compound; symmetry; system; method; result; experimental value
Sn5RuSc; #123; -; DFT-PBEsol; "elastic stiffness coefficient c33 114.6 GPa; elastic stiffness coefficient c44 25.28 GPa; isotropic Poisson ratio (VRH) 0.363; isotropic aggregate V_P 3.882 km s⁻¹; aggregate shear-wave velocity V_S 1.801 km s⁻¹; Debye temperature from elastic constants 214.4 K"; -
Hf2Ni4ZnAl; P-3m1; -; DFT-PBEsol; "elastic stiffness coefficient c33 265.3 GPa; elastic stiffness coefficient c44 62.96 GPa; isotropic Poisson ratio (VRH) 0.332; isotropic aggregate V_P 4.998 km s⁻¹; aggregate shear-wave velocity V_S 2.508 km s⁻¹; Debye temperature from elastic constants 347.9 K"; -
AlZn2Zr5; #139; -; DFT-r2SCAN; "elastic stiffness coefficient c33 123.3 GPa; elastic stiffness coefficient c44 74.62 GPa; isotropic Poisson ratio (VRH) 0.318; isotropic aggregate V_P 4.986 km s⁻¹; aggregate shear-wave velocity V_S 2.575 km s⁻¹; Debye temperature from elastic constants 317.9 K"; -
Y5P; R-3m; -; DFT-r2SCAN; "elastic stiffness coefficient c33 79.53 GPa; elastic stiffness coefficient c44 15.82 GPa; isotropic Poisson ratio (VRH) 0.292; isotropic aggregate V_P 4.101 km s⁻¹; aggregate shear-wave velocity V_S 2.224 km s⁻¹; Debye temperature from elastic constants 234.7 K"; -
LuAsO3; #160; -; DFT-HSE06; "elastic stiffness coefficient c33 77.97 GPa; elastic stiffness coefficient c44 21.66 GPa; isotropic Poisson ratio (VRH) 0.355; isotropic aggregate V_P 4.426 km s⁻¹; aggregate shear-wave velocity V_S 2.096 km s⁻¹; Debye temperature from elastic constants 274.8 K"; -
GaZn2AuBa; #107; -; DFT-r2SCAN; "elastic stiffness coefficient c33 78.85 GPa; elastic stiffness coefficient c44 26.46 GPa; isotropic Poisson ratio (VRH) 0.381; isotropic aggregate V_P 3.182 km s⁻¹; aggregate shear-wave velocity V_S 1.395 km s⁻¹; Debye temperature from elastic constants 166.8 K"; -
BaNiPb3; I4mm; on the lattice of BaPdPb3; DFT-HSE06; "elastic stiffness coefficient c33 61.11 GPa; elastic stiffness coefficient c44 16.77 GPa; isotropic Poisson ratio (VRH) 0.268; isotropic aggregate V_P 2.612 km s⁻¹; aggregate shear-wave velocity V_S 1.471 km s⁻¹; Debye temperature from elastic constants 156.8 K"; -
Pd2NiSn; P4/mmm; -; DFT-HSE06; "elastic stiffness coefficient c33 243.3 GPa; elastic stiffness coefficient c44 73.72 GPa; isotropic Poisson ratio (VRH) 0.325; isotropic aggregate V_P 4.862 km s⁻¹; aggregate shear-wave velocity V_S 2.474 km s⁻¹; Debye temperature from elastic constants 335.5 K"; -
Ni2Mo3Ru3; #99; -; DFT-PBEsol; "elastic stiffness coefficient c33 411.6 GPa; elastic stiffness coefficient c44 163.0 GPa; isotropic Poisson ratio (VRH) 0.297; isotropic aggregate V_P 6.428 km s⁻¹; aggregate shear-wave velocity V_S 3.456 km s⁻¹; Debye temperature from elastic constants 484.1 K"; -
Zn2Ir2VTiMg2; #115; -; DFT-HSE06; "elastic stiffness coefficient c33 193.7 GPa; elastic stiffness coefficient c44 53.87 GPa; isotropic Poisson ratio (VRH) 0.379; isotropic aggregate V_P 4.739 km s⁻¹; aggregate shear-wave velocity V_S 2.096 km s⁻¹; Debye temperature from elastic constants 287.7 K"; -
Al4PtRu2; #166; -; DFT-PBEsol; "elastic stiffness coefficient c33 253.7 GPa; elastic stiffness coefficient c44 54.08 GPa; isotropic Poisson ratio (VRH) 0.324; isotropic aggregate V_P 5.731 km s⁻¹; aggregate shear-wave velocity V_S 2.925 km s⁻¹; Debye temperature from elastic constants 398.2 K"; -
ZnLiKTe2; #119; -; DFT-PBEsol; "elastic stiffness coefficient c33 39.52 GPa; elastic stiffness coefficient c44 6.67 GPa; isotropic Poisson ratio (VRH) 0.295; isotropic aggregate V_P 2.956 km s⁻¹; aggregate shear-wave velocity V_S 1.595 km s⁻¹; Debye temperature from elastic constants 175.2 K"; -
SrAu3Ga; P4/nmm; -; DFT-PBEsol; "elastic stiffness coefficient c33 124.5 GPa; elastic stiffness coefficient c44 30.12 GPa; isotropic Poisson ratio (VRH) 0.377; isotropic aggregate V_P 3.085 km s⁻¹; aggregate shear-wave velocity V_S 1.371 km s⁻¹; Debye temperature from elastic constants 165.3 K"; -
CAtN; #160; -; DFT (LDA); "elastic stiffness coefficient c33 266.3 GPa; elastic stiffness coefficient c44 3.24 GPa; isotropic Poisson ratio (VRH) 0.254"; -
AsGaCl6; #148; -; DFT-PBEsol; "elastic stiffness coefficient c33 74.86 GPa; elastic stiffness coefficient c44 31.92 GPa; isotropic Poisson ratio (VRH) 0.214; isotropic aggregate V_P 4.383 km s⁻¹; aggregate shear-wave velocity V_S 2.644 km s⁻¹; Debye temperature from elastic constants 309.9 K"; -
BSe; #160; -; DFT (LDA); "elastic stiffness coefficient c33 33.22 GPa; elastic stiffness coefficient c44 10.15 GPa; isotropic Poisson ratio (VRH) 0.200"; -
AlB2-type TiB2; #191; -; DFT-PBEsol; "elastic stiffness coefficient c33 472.8 GPa; elastic stiffness coefficient c44 276.5 GPa; isotropic Poisson ratio (VRH) 0.120; isotropic aggregate V_P 11.68 km s⁻¹; aggregate shear-wave velocity V_S 7.672 km s⁻¹; Debye temperature from elastic constants 1231 K"; C33 = 462 GPa (hexagonal), C44 = 250 GPa (hexagonal, single crystal, 298 K), Poisson's ratio = 0.11 (298 K), longitudinal speed of sound = 11.4 km/s (polycrystal, 293 K, evaluation of measured elastic moduli), transverse speed of sound = 7450 m/s (ceramic, ultrasonic), Debye temperature = 1010 K
AlBiCl6; #148; -; vdW-DF-cx; "elastic stiffness coefficient c33 63.22 GPa; elastic stiffness coefficient c44 28.77 GPa; isotropic Poisson ratio (VRH) 0.263; isotropic aggregate V_P 4.087 km s⁻¹; aggregate shear-wave velocity V_S 2.318 km s⁻¹; Debye temperature from elastic constants 266.3 K"; -
Mg2CaGe2; #139; -; DFT-r2SCAN; "elastic stiffness coefficient c33 119.0 GPa; elastic stiffness coefficient c44 25.78 GPa; isotropic Poisson ratio (VRH) 0.257; isotropic aggregate V_P 5.247 km s⁻¹; aggregate shear-wave velocity V_S 3.002 km s⁻¹; Debye temperature from elastic constants 354.0 K"; -
C4Cl3CoO4Si; #146; -; HSE06+D3(BJ); "elastic stiffness coefficient c33 20.45 GPa; elastic stiffness coefficient c44 3.96 GPa; isotropic Poisson ratio (VRH) 0.317"; -
CsBiSe2; #166; -; DFT-r2SCAN; "elastic stiffness coefficient c33 63.27 GPa; elastic stiffness coefficient c44 22.26 GPa; isotropic Poisson ratio (VRH) 0.264; isotropic aggregate V_P 3.157 km s⁻¹; aggregate shear-wave velocity V_S 1.788 km s⁻¹; Debye temperature from elastic constants 182.2 K"; -
Hf3C2N; #164; -; DFT-PBEsol; "elastic stiffness coefficient c33 503.9 GPa; elastic stiffness coefficient c44 209.0 GPa; isotropic Poisson ratio (VRH) 0.192; isotropic aggregate V_P 6.305 km s⁻¹; aggregate shear-wave velocity V_S 3.895 km s⁻¹; Debye temperature from elastic constants 558.8 K"; -
ZnNi2RuSc4; #166; -; DFT-PBEsol; "elastic stiffness coefficient c33 187.9 GPa; elastic stiffness coefficient c44 53.45 GPa; isotropic Poisson ratio (VRH) 0.301; isotropic aggregate V_P 5.565 km s⁻¹; aggregate shear-wave velocity V_S 2.969 km s⁻¹; Debye temperature from elastic constants 391.1 K"; -
Ti2Si; #140; constrained to the Ti2Ge lattice; DFT-HSE06; "elastic stiffness coefficient c33 269.1 GPa; elastic stiffness coefficient c44 92.70 GPa; isotropic Poisson ratio (VRH) 0.213; isotropic aggregate V_P 7.688 km s⁻¹; aggregate shear-wave velocity V_S 4.644 km s⁻¹; Debye temperature from elastic constants 607.0 K"; -